Simulation summary

formula	symmetry	system	method	atomic volume [Å³ per atom]	observed
Cu₂Mn₃O₈	C2/m	-	PBE+U	10.6	volume 10.04 Å³/atom (diffraction)
GdI2	P63/mmc	-	r2SCAN+rVV10	36.5	-
TaVCr	Imma	-	r2SCAN	14.3	-
KFe2F6	P4/nmm	-	r2SCAN+U	14.3	-
LiAgO	I4/mmm	-	r2SCAN+rVV10	13.0	-
CsInCl₂F₂	P4/mmm	-	HSE06	25.7	-
Nb₄NiB₄	Immm	-	PBE	11.4	-
Cr₃Co₃GeAs₂	P6̄2m	-	PBE	13.0	-
Cr₂SbO₆	P3̄1c	-	PBE	10.5	-
AgBaErS₃	C2/m	-	r2SCAN	24.4	volume 24.02 Å³/atom (diffraction)
IrCu3H6	R-3m	-	r2SCAN	10.0	-
BaZnO₂	C2/c	spin polarization neglected	r2SCAN+U	16.6	BaZnO2 (P3121): volume 16.84 Å³/atom (diffraction)
HfNbSnB	P3̄m1	-	PBE	17.6	-
Cs₂NaHoF₆	Fm3̄m	-	PBE	19.4	-
RbAuS	Pnma	-	r2SCAN+rVV10	32.6	RbAuS (Cmcm): volume 29.63 Å³/atom (diffraction)
Fe2CoRhN	P4/mmm	-	r2SCAN	11.1	-
Lu2CoRhO6	P21/c	-	r2SCAN+U	10.5	-
Ba₂HfOF₆	C2/c	-	r2SCAN	15.1	-
Ir3SbS4	C2	-	r2SCAN+rVV10	16.9	-
NiTiS3	R-3	-	r2SCAN	17.4	-
CuVO3	I4/mmm	-	r2SCAN+U	44.9	-
SiS2OF6	P1	-	r2SCAN+D4	16.9	-
ZrMn₂B₂C	Cmmm	-	PBE	10.0	-
Pd2NiSi	Pnma	-	r2SCAN	13.3	-